1. Ga4Ti4Ta3NbO24 (Pm): r²SCAN+rVV10 mean atomic volume 11 Å³/atom
2. NaSr2Ge2 (No. 127): r²SCAN formation energy from the elements -0.5 eV/atom
3. Ca2HBr2F (No. 115), start: r²SCAN: GW (G0W0@r²SCAN) calculated E_g 7.1 eV
4. Mo8O15N (No. 1): r²SCAN magnetic moment 0.0 Bohr magnetons per atom
5. Cs2BiSb (No. 19), temperature: 300: HSE06 phonon thermal conductivity in the direction of highest conductivity at 300 K from HSE06 Boltzmann transport calculations 0.32 W/(m·K), average lattice thermal conductivity without isotope scattering at 300 K from the Boltzmann transport equation using HSE06 0.23 W/(m·K), 4ph share of the total scattering rate of heat-carrying phonons at 300 K (HSE06 phonon BTE) 15.9 %, MFP below which phonons contribute 50% of κ_lat at 300 K (HSE06, BTE) 7.6 nm, HSE06 lattice thermal conductivity in the a direction at 300 K from the phonon BTE 0.18 W/(m·K), b-axis lattice thermal conductivity at 300 K (HSE06, phonon BTE) 0.32 W/(m·K)
6. Cs4Dy3BiS8 (01-12) surface (No. 166): r²SCAN surface energy 0.3 J m⁻²
7. GeO2 (No. 87): B3LYP (remark: without LO-TO splitting) highest Γ-point phonon frequency 818 cm-1 [expt.: GeO2 (rutile-type, P42/mnm): highest zone-centre phonon = 873 cm⁻¹ (300 K, micro-Raman spectroscopy)]
8. rock salt ScBi (No. 225): r²SCAN ρ(300 K) for 8 nm × 8 nm wire from r2SCAN 68.7 μΩ·cm
9. CsCuHfTe3 (Cmcm), (010) surface: r²SCAN+rVV10 work function φ 1.3 eV
10. MgZnSeS (No. 156), temperature: 300: Boltzmann equation in PET-MAD, on a structure that the potential relaxed and DFT didn't average κ_L at 300 K (MLIP, BTE) 13.84 W/(m·K), phonon thermal conductivity in the direction of highest conductivity at 300 K from Boltzmann transport calculations with an ML potential 16.97 W/(m·K), smallest principal value of the MLIP-based BTE lattice thermal conductivity tensor at 300 K 7.58 W/(m·K), ratio of maximum to minimum directional lattice thermal conductivity at 300 K from the Boltzmann transport equation with a machine learning interatomic potential 2.24, average lattice thermal conductivity without isotope scattering at 300 K from the Boltzmann transport equation with a machine-learned interatomic potential 14.60 W/(m·K), average phonon linewidth-to-frequency ratio at 300 K from the Boltzmann transport equation with a machine-learned interatomic potential 0.80 %
11. LaMg3Sb5Se6S6 (Cm): r²SCAN density 4.28 g cm⁻³, energy relative to competing phases 46 meV atom⁻¹, cohesive energy per atom 3.51 eV/atom
12. Sn2GeTe3 (No. 36), temperature: 600, bands: hse06, carriers: holes, doping: 19: strained cells' stresses (r²SCAN+rVV10) longitudinal modulus used as AMSET input 44 GPa